Crystal, Space group, Case, Functional, Remark, Result, measured
orthorhombic Ti4Pd2Si3Ge, "Amm2, no. 38", -, DFT-r2SCAN, -, atomic volume 15.0 Å^3/atom, -
tetragonal Y4Ag3Zn, "P4/mmm, no. 123", -, DFT-HSE06, -, calculated band gap Eg 0.00 eV, -
monoclinic YGaAl2N4, "C2/m, no. 12", -, DFT-r2SCAN, doubtful, mh* (harmonic average over directions) 0.484 m₀, -
orthorhombic TiCoSi, "Pnma, no. 62", [100] axis strained uniaxially by -2%, DFT-PBEsol, -, density of states within about 0.4 eV of the Fermi energy 0.777 states/eV per atom; ΔE vs. the undeformed cell 4.204 meV per atom; longitudinal stress in uniaxial tension (+) or compression (−) -4.936 GPa, -
cubic SiO2, "Fd-3m, no. 227", -, rigid-ion Morse (force field), -, atomic volume 17.0 Å^3/atom, volume = 15.04 Å³/atom (diffraction)
Zr3TiO8, P-43m, -2.4% biaxial strain in the (001) plane, DFT-HSE06, -, calculated smallest valence-to-conduction band gap at the same k-point 5.271 eV; ΔE vs. the undeformed cell 19.24 meV per atom; average of the two in-plane principal stresses (tension taken as positive) -11.91 GPa, -
rhombohedral BeMg3S2Te2, "R3m, no. 160", -, MACE-MPA-0 (machine-learned potential), -, single-crystal elastic constant C44 10.66 GPa; Poisson's ratio νH in the Hill approximation 0.349; longitudinal sound velocity vl (polycrystalline) 4.630 km/s; vt (polycrystal) 2.229 km/s; Debye temperature (elastic) 252.0 K, -
triclinic C13H17Br2N5O2Pt, "P-1, no. 2", -, M05-2X, -, calculated smallest valence-to-conduction band gap at the same k-point 5.994 eV, -
monoclinic HfTi3Se8, "C2/m, no. 12", under an applied pressure of 1.5 GPa, GFN1-xTB (tight binding), doubtful: it relaxed to a cell whose proportions differ from the given one's by over 8%, atomic volume 20.0 Å^3/atom, -
orthorhombic Sr4SeTe3, "Cmmm, no. 65", [100] axis strained uniaxially by +1.2%, PET-MAD-S 1.6 (machine-learned potential), -, ΔE vs. the undeformed cell 0.808 meV per atom; longitudinal stress in uniaxial tension (+) or compression (−) 0.603 GPa, -
rhombohedral Zr2Ta3Cr, "R-3m, no. 166", [1-100] axis strained uniaxially by +2.4%, rMS-RPBEl, -, density of states within about 0.2 eV of the Fermi energy 1.382 states/eV per atom; ΔE vs. the undeformed cell 4.450 meV per atom; longitudinal stress in uniaxial tension (+) or compression (−) 3.444 GPa, -
trigonal TaNb2S3Se3, "P3m1, no. 156", -, r2SCAN-L, doubtful: it includes the strain energy of another functional's geometry, heat of formation -1.02 eV per atom, -
C3H5AuFN, P21/m, -, r2SCAN+D4+SOC, -, mh* (harmonic average over directions) 2.258 m₀, -
tetragonal InPd6Te, "P4/mmm, no. 123", "+2% strain along the [110] axis, no transverse cell relaxation", DFT-PBEsol, -, density of states within about 0.2 eV of the Fermi energy 0.540 states/eV per atom; ΔE vs. the undeformed cell 4.191 meV per atom; longitudinal stress in uniaxial tension (+) or compression (−) 4.355 GPa, -
orthorhombic TaV2Ni6Zn3, "Cmmm, no. 65", -, DFT-r2SCAN, -, atomic volume 12.0 Å^3/atom, -
HfTiCSi, Pm, +2% biaxial strain in the (100) plane, PET-OMAD-S (machine-learned potential), -, ΔE vs. the undeformed cell 11.00 meV per atom; average of the two in-plane principal stresses (tension taken as positive) 6.048 GPa, -
hexagonal Fr2ZnCdAs2, "P-6m2, no. 187", "(0001) biaxial strain, ε = +1%", DFT-r2SCAN, -, (0001) out-of-plane strain -0.312 %, -
orthorhombic Lu4CO3, "Cmmm, no. 65", -, DFT-PBEsol, -, density of states within about 0.2 eV of the Fermi energy 0.254 states/eV per atom, -
cubic SrMoO3, Pm-3m, -, PET-MAD-S 1.6 (machine-learned potential), -, bulk modulus B 173 GPa, -
orthorhombic ZnGaNO, "Pca21, no. 29", [100] axis strained uniaxially by +3%, DFT-PBEsol, -, me* 0.15 m₀, -
CsCl-type CoSi, "Pm-3m, no. 221", -, rSCAN, "doubtful: the average over energy may be far from the value at the Fermi level itself, and can even change the other way", density of states within about 0.2 eV of the Fermi energy 0.527 states/eV per atom, -
monoclinic Pb6SSeTe4, "Cm, no. 8", -, HISS+SOC, -, calculated band gap Eg 0.42 eV, -
orthorhombic Zr2Ta2CN3, "Imm2, no. 44", -, SevenNet-l3i5 (machine-learned potential), -, lowest q = 0 optical phonon frequency ν_opt (minus sign if imaginary) 89.20 cm^-1, -
orthorhombic Ru3Co3Ni2, "Immm, no. 71", -, PBEsol+DMFT, -, calculated band gap Eg 0.00 eV, -
Ba4NiAgO8, Cmmm, -2% uniaxial strain along [100], DFT-r2SCAN, -, net magnetic moment μ 0.05 μ_B/atom, -
tetragonal Fe7Pb, "I4/mmm, no. 139", -, DFT-HSE06, doubtful: it relaxed to a cell whose proportions differ from the given one's by over 8%, heat of formation 0.13 eV per atom, -
orthorhombic Ga6AsP5, "C222, no. 21", [010] axis strained uniaxially by +0.8%, DFT-PBEsol, -, ΔE vs. the undeformed cell 0.351 meV per atom; longitudinal stress in uniaxial tension (+) or compression (−) 0.764 GPa, -
tetragonal Ta2Ir2Zn, "P4/mbm, no. 127", -, SCAN, doubtful: it includes the strain energy of another functional's geometry, heat of formation -0.45 eV per atom, -
Mn4RhPt, F-43m, -, SCAN, not the ground state, density of states within about 0.2 eV of the Fermi energy 0.848 states/eV per atom; spin polarization P close to the Fermi level 31.33 %; largest atomic spin magnetic moment 1.480 μ_B, -
tetragonal MnIrCoAl, "P4/nmm, no. 129", [001] axis strained uniaxially by +2.4%, DFT-HSE06, -, density of states within about 0.2 eV of the Fermi energy 0.418 states/eV per atom; spin polarization P close to the Fermi level -24.93 %; largest atomic spin magnetic moment 3.811 μ_B, -
Li2MnSnSe4, I-4, -, DFT-HSE06, -, net magnetic moment μ 0.00 μ_B/atom, -
monoclinic Sc4SSeTe4, "Cm, no. 8", -, HSE06+D3(BJ), -, calculated smallest valence-to-conduction band gap at the same k-point 1.271 eV; mh* (harmonic average over directions) 0.304 m₀, -